First-principles data

| Crystal | Space group | Case | Theory | Remark | Debye temperature Θ<sub>D</sub> from the average sound velocity [K] | measured |
|---|---|---|---|---|---|---|
| CoNiAl2 | Fm-3m | - | optB88-vdW | - | 460.2 | - |
| wurtzite GaN | P63mc | - | PBE | - | 610.6 | Debye temperature = 600 K (298 K) |
| GaAlP2 | R3m | - | PBE | - | 473.1 | - |
| PdCd | P-6m2 | - | r²SCAN | - | 227.2 | - |
| Cd6S5Se | P3m1 | - | PBEsol | - | 210.0 | - |
| InGa3Al2P6 | Pm | - | SevenNet-l3i5 (machine-learned potential) | - | 390.1 | - |
| InAuSb<sub>2</sub> | R3m | - | PBE | - | 75.54 | - |
| HfTaB2 | P4/mmm | - | r²SCAN | - | 470.0 | - |
| In<sub>4</sub>P<sub>2</sub>AsSb | Cm | - | PET-MAD-S 1.6 (machine-learned potential) | - | 238.8 | - |
| hcp Al | P6<sub>3</sub>/mmc | - | r2SCAN+D3(BJ) | - | 457.5 | Al (Fm-3m): Debye temperature = 420 K (approximate value) |
| ordered In<sub>0.75</sub>Al<sub>0.25</sub>P | Pmm2 | - | PET-OMAD-S+D3(BJ) (machine-learned potential) | - | 315.0 | - |
| MgMnSe<sub>2</sub> | P-4m2 | - | SevenNet-0+D3(BJ) (machine-learned potential) | - | 193.5 | - |
| Be<sub>2</sub>Zn<sub>2</sub>S<sub>3</sub>Se | P3m1 | - | PBE | - | 408.1 | - |
| rock-salt CsBr | Fm-3m | - | PET-MAD-S 1.6 (machine-learned potential) | - | 111.5 | CsBr (Pm-3m): Debye temperature = 125 K (from measurements near half the Debye temperature) |
| wurtzite BeSe | - | - | GFN1-xTB (tight binding) | - | 513.2 | - |
| Y<sub>2</sub>GaAl<sub>3</sub>N<sub>6</sub> | P3m1 | - | LDA | - | 692.4 | - |
| CdInAlO<sub>4</sub> | R3m | - | PBEsol | - | 365.7 | - |
| In<sub>2</sub>GaSb<sub>3</sub> | Cm | - | PBE | doubtful | 201.8 | - |
| Ba3Si2 | P43212 | - | PBEsol | - | 199.8 | - |
| MoSiO<sub>4</sub> | Cmmm | - | SevenNet-0 (machine-learned potential) | - | 610.8 | - |
| Ni | Fm-3m | - | r²SCAN | - | 512.6 | Debye temperature = 441 K |
| SiO<sub>2</sub> | P6<sub>2</sub>22 | - | CHGNet 0.3.0 (machine-learned potential) | - | 520.5 | SiO2 (amorphous): Debye temperature = 495 K (from elastic constants, from low-temperature elastic constants) |
| CuAu-ordered In<sub>0.5</sub>Ga<sub>0.5</sub>P | - | - | LDA | - | 357.3 | - |
| Heusler Rh<sub>2</sub>CuSn | Fm-3m | - | PBE | - | 332.4 | - |
| In<sub>2</sub>Al<sub>2</sub>As<sub>3</sub>P | Pm | - | PET-MAD-S 1.6 (machine-learned potential) | - | 313.0 | - |
| LuH<sub>2</sub> | Fm-3m | keeping the LaH<sub>2</sub> lattice | PBEsol | - | 268.1 | - |
| B2 CoAl | - | - | PBE | - | 616.4 | Debye temperature = 630 K (calorimetric, adiabatic low-temperature calorimetry) |
| L12 Pt<sub>3</sub>Fe | Pm-3m | - | optB86b-vdW | not the ground state | 292.3 | - |
| layered hexagonal AlN | - | initial space group P63/mmc | MACE-MPA-0 (machine-learned potential) | - | 927.8 | AlN (wurtzite, P63mc): Debye temperature = 1150 K |
| fcc Co | - | - | PBE | - | 506.3 | Debye temperature = 410 K (cubic) |
| YSc2In2N5 | Immm | - | PBE | - | 590.5 | - |
| KSnP | P6<sub>3</sub>mc | - | PBEsol | - | 253.1 | - |